Simulation summary

We ran DD-r²SCANH with spin-orbit coupling on CuN2P [No. 122] and found that its calculated bandgap is 3.54 eV. When GeMn2Ru [No. 216] is calculated with r²SCAN+DMFT at 600 K with a fixed double counting, paramagnetic, the DMFT gap in the paramagnetic phase is 0.0 eV, the largest equal-time local moment ⟨m_z²⟩^(1/2) from dynamical mean-field theory (DMFT) is 3.22 μ_B and the long-lived local magnetic moment (DMFT) is 2.91 μ_B. Experiment gives MnS (alabandite, Fm-3m) a bulk modulus of 72 GPa (powder, isothermal, static compression). When β-MnS [No. 216] is calculated with r²SCAN, the bulk modulus is 60 GPa. In the lab, TeTh (Pm-3m) shows a density of 10.63 g/cm³ (CsCl type, X-ray density). When TeTh [No. 221] is calculated with derived from the RPA on the volume (on r²SCAN's orbitals), the mass density ρ within the random phase approximation (RPA) is 10.57 g/cm³. When fluorite-type Al2Pt is calculated with r²SCAN, the bulk modulus is 143 GPa. When MgNY3 [No. 74] is calculated with r²SCAN, the E_form is -0.83 eV atom⁻¹. When Te8Ti5 [No. 12] is calculated with r²SCAN+rVV10, the density is 6.23 g/cm³, the decomposition energy ΔEd (compound minus competing phases) is -9 meV per atom, the cohesive energy Ec is 4.27 eV atom⁻¹ and the total density of states (TDOS) at EF is 0.37 per eV per atom. In the lab, S (Pbcn) shows a volume of 26.33 Å³/atom (diffraction). We ran r²SCAN+D4 on S [No. 60] and found that its atomic volume is 26.0 Å³/atom. When CaK2O6P2 [No. 12] is calculated with r²SCAN, the E_form is -2.66 eV atom⁻¹. When NiSiV [No. 62] is calculated with PBEsol+DMFT at 600 K with a fixed double counting, paramagnetic, the DMFT gap in the paramagnetic phase is 0.0 eV, the mass enhancement m*/m from DFT+DMFT is 1.45, the electronic specific heat coefficient γ per formula unit from dynamical mean-field theory is 8.7 mJ/(mol K²), the largest equal-time local moment ⟨m_z²⟩^(1/2) from dynamical mean-field theory (DMFT) is 1.98 μ_B and the largest screened local moment along one axis from paramagnetic DMFT is 0.48 μ_B. When O15Pb5Ti4Zr [No. 75] is calculated with r²SCAN+rVV10, the net magnetic moment μ is 0.00 Bohr magnetons per atom. When a (111)-oriented surface of BPSi2 [No. 122] is calculated with r²SCAN (remark: may be polar), the surface energy γ is 1.86 J/m^2. When BiGeTe3 [P-31m] is calculated with HSE06, the calculated bandgap is 0.75 eV. When AlFe2Ni5 [No. 139] is calculated with r²SCAN, the atomic volume is 11.1 Å³/atom. When Al3CoO6 [No. 146] is calculated with r²SCAN, the shear modulus G is 164 GPa and the modulus of elasticity is 405 GPa. We ran r²SCAN on Ag2Cu2O3 [No. 141] and found that its net magnetic moment μ is 0.00 Bohr magnetons per atom. We ran r²SCAN+D4 on a (210)-oriented surface of zincblende BiGa and found that its surface energy γ is 0.59 J/m^2. We ran r²SCAN+rVV10 on BaBi2Mo2O16W2 [No. 15] (treated as non-magnetic) and found that its bulk modulus is 50 GPa. When V2OF5 [P1] is calculated with derived from the RPA on the spins' coupling (on r²SCAN+U's orbitals) (remark: too small to rank the orders), the RPA stabilisation of the most favourable antiparallel state with respect to the ferromagnet is 1.8 meV per magnetic atom. We ran r²SCAN+DMFT at 600 K with a fixed double counting on L10 GaTi [No. 123] (double counting: fixed, bands: r2scan, kelvin: 600) and found that its magnetic-ion PDOS normalized to the total DOS at the poorer DMFT gap edge (0 when the gap is absent or determined by a wide band) is 0.00 %. We ran r²SCAN on a (001)-oriented surface of GeIr3 [No. 140] and found that its surface energy γ is 2.39 J/m^2. We ran r²SCAN on cubic Laves phase Co2Lu and found that its largest atom-resolved magnetic moment is 1.50 μ_B, its magnetic polarization J is 0.58 T, its magnitude of the spin polarization at the Fermi level is 69 % and its E(lowest non-FM order) − E(FM) is 63 meV per magnetic atom. When BaF5La [No. 15] is calculated with r²SCAN, the net magnetic moment μ is 0.00 Bohr magnetons per atom. We ran r²SCAN on Al2P4Sr3 [No. 15] and found that its atomic volume is 24.9 Å³/atom.